Formula, Symmetry, Case, Theory, Remark, Calculated band gap [eV], measured
MgCdZnO3, #156, "-1.5% (0001) biaxial strain, out-of-plane dimension fixed", B1WC, -, 1.8, -
SnGe5Si2, Cmm2, +1.5% biaxial strain in the (001) plane, HISS+SOC, -, 0.6, -
Cd2Y6Ga3Si, #107, -, HSE12+SOC, -, 0.0, -
TaCr2Mn, #216, -, LDA, -, 0.0, -
Pb3ZnSnTe5, #160, keeping the Pb3CdSnTe5 lattice, HSE06, -, 0.3, -
BaHfAs2O8, #12, -, HSE06, -, 6.1, -
weberite-type La3TaO7, Cmcm, +0.5% uniaxial strain along [100], PBEsol, -, 3.4, "unstrained La3TaO7 (orthorhombic weberite, Cmcm): band gap 4.6 eV"
Al4PAs2Sb, Pmm2, -, LDA, -, 0.6, -
Rb3NaCuI5, Imm2, -, M05, -, 4.0, -
Sr2Sn4TeS5, #5, -, LDA, -, 0.6, -
CuAgCdSnSTe3, #1, -, PBEsol, -, 0.0, -
SnPt3Ge2, #191, -, HSEsol, -, 0.0, -
InGaPSb, Cc, -, RS-DDH, -, 0.8, -
GaAlTe3, #9, -, r²SCANh+SOC, -, 1.5, -
δ′-NbN, #194, -, mBEEF, -, 0.0, "NbN (δ, cubic, Fm-3m): band gap 0 eV (a metal, no gap)"
SrAlInSnO6, #146, -, RS-DDH, -, 5.7, -
Fr2CdH4, #139, -, HSE06, -, 2.3, -
ordered W0.75Mo0.25S2, #25, -, HSE06+D3(BJ), -, 1.2, "W0.75Mo0.25S2 (alloy, P63/mmc): band gap 2.27 eV (1 layer, 300 K, scanning tunnelling spectroscopy)"
Mn2FeGa, F-43m, -, PBEsol, doubtful, 0.0, -
Ag, Fm-3m, "+3% biaxial strain in the (111) plane, other dimensions held", SCC-DFTB (tight binding), -, 0.0, "unstrained Ag (Fm-3m): band gap 0 eV (a metal, no gap)"
VSCl, #12, -, rVV10+SOC, -, 0.0, -
VIrCo, #194, under biaxial strain of -1.5% in the (0001) plane, MS2, -, 0.0, -
TlMgAlI2Br4, #5, -, TASK, -, 4.7, -
BaSrAlNbO6, #216, -, DD-r²SCANH, -, 5.2, -
CaMo2O5, P21/m, -1.5% biaxial strain in the (100) plane, PBEsol+DMFT, -, 0.0, -
rutile SnO2, #136, +1.6% [110] uniaxial strain, HSE06, -, 2.8, "unstrained SnO2 (rutile, P42/mnm): band gap 3.5 eV"
1T-SnS2, -, -, PBE0, -, 2.9, "band gap 2.28 eV (single crystal, XPS and inverse photoemission)"
Ca4Zr3PbO12, #229, -, WC, -, 2.9, -
CdPb3Sn2Te6, #6, at 3 GPa, r2SCAN, -, 0.0, -
Cs2SrCdCl6, Fm-3m, -1.6% biaxial strain in the (110) plane, r2SCAN, -, 5.0, -
KNaYScSe4, P2/m, -, HISS, -, 2.9, -
Hf2Pd3Ag, P4mm, -, HSEsol+SOC, -, 0.0, -